Computed values

SnCdO2 (space group P4mm), keeping the SnZnO2 lattice
functional: HSE06@PBE
computed Eg: 1.00 eV

BaPbSn2O6 (space group Cm)
functional: DFT (r2SCAN)
⟨d⟩ from the Sn site to its 6 NNs: 2.062 Å

VSnS2Se2 (space group P3m1), +1.6% biaxial strain parallel to (0001), zero out-of-plane strain
functional: r2SCAN+rVV10
average DOS within approximately ±0.2 eV of the Fermi level: 0.373 states/eV per atom
degree of spin polarisation around EF: 78.75 %
largest atomic spin magnetic moment: 1.436 Bohr magnetons

BaCaHf2O6 (space group Fm-3m)
functional: DFT (r2SCAN)
average electron effective mass: 0.51 m0

Ni6BGa2 (space group P-62m)
functional: DFT (PBE)
mass per unit volume: 8.438 g/cc
average nearest-neighbour interatomic distance: 2.263 Å
lattice parameter a: 6.421 Å
unit-cell edge length c: 2.769 Å
⟨d⟩ from the Ga site to its 9 NNs: 2.467 Å

A15 Nb3Sb, uniaxial strain ε = +1.6% along [001]
functional: DFT (PBEsol)
volume per atom: 18.1 Å³ per atom
expt.: unstrained Nb3Sb (Pm-3n): volume 18.24 Å³/atom (diffraction)

Sr2NbTiO6 (space group P4/mmm), (100) plane strained biaxially by +1.5%
functional: DFT-LDA
volume per atom: 12.4 Å³ per atom

EuZrO2S (space group P4/mmm)
functional: DFT (PBEsol)
largest atomic spin magnetic moment: 6.618 Bohr magnetons

CdZnSiO4 (space group Imma)
functional: SevenNet-0 (machine-learned potential)
B0: 147 GPa

WSSe, sheet, +2% biaxial strain in its plane
functional: DFT (PBEsol)
remark: doubtful
ionisation energy: 5.77 eV

NaPb3 (space group P4/mmm), (110) plane strained biaxially by -1.5%
functional: DFT (r2SCAN)
remark: doubtful
average DOS within approximately ±0.2 eV of the Fermi level: 0.484 states/eV per atom
average vF: 5.902 10⁵ m/s
strain energy Es: 1.314 meV per atom

Li2CdSiS4 (space group I-4), [001] axis strained by -3%, remaining dimensions unchanged
functional: DFT (PBE)
strain energy Es: 3.461 meV per atom
uniaxial stress (+ tensile, − compressive): -1.753 GPa